r2SCAN+D4 gives cubic LaAlO3 (biaxially strained by +1.5% in the (001) plane, cell otherwise fixed) a computed band gap of 3.82 eV. In experiments on unstrained LaAlO3 (R-3c), the band gap is 5.6 eV (single crystal, optical measurement).
r2SCAN meta-GGA predicts that YNbO4 (P2/c) has a computed band gap of 3.78 eV. In experiments on YNbO4 (monoclinic fergusonite, C2/c), the band gap is 4.55 eV (powder, UV-vis diffuse reflectance).
PBE0@PBE gives Cs2BrCl (P4/mmm) a computed band gap of 6.82 eV.
PBEsol+D3(BJ) gives Li2AgPb (F-43m) a computed band gap of 0.00 eV.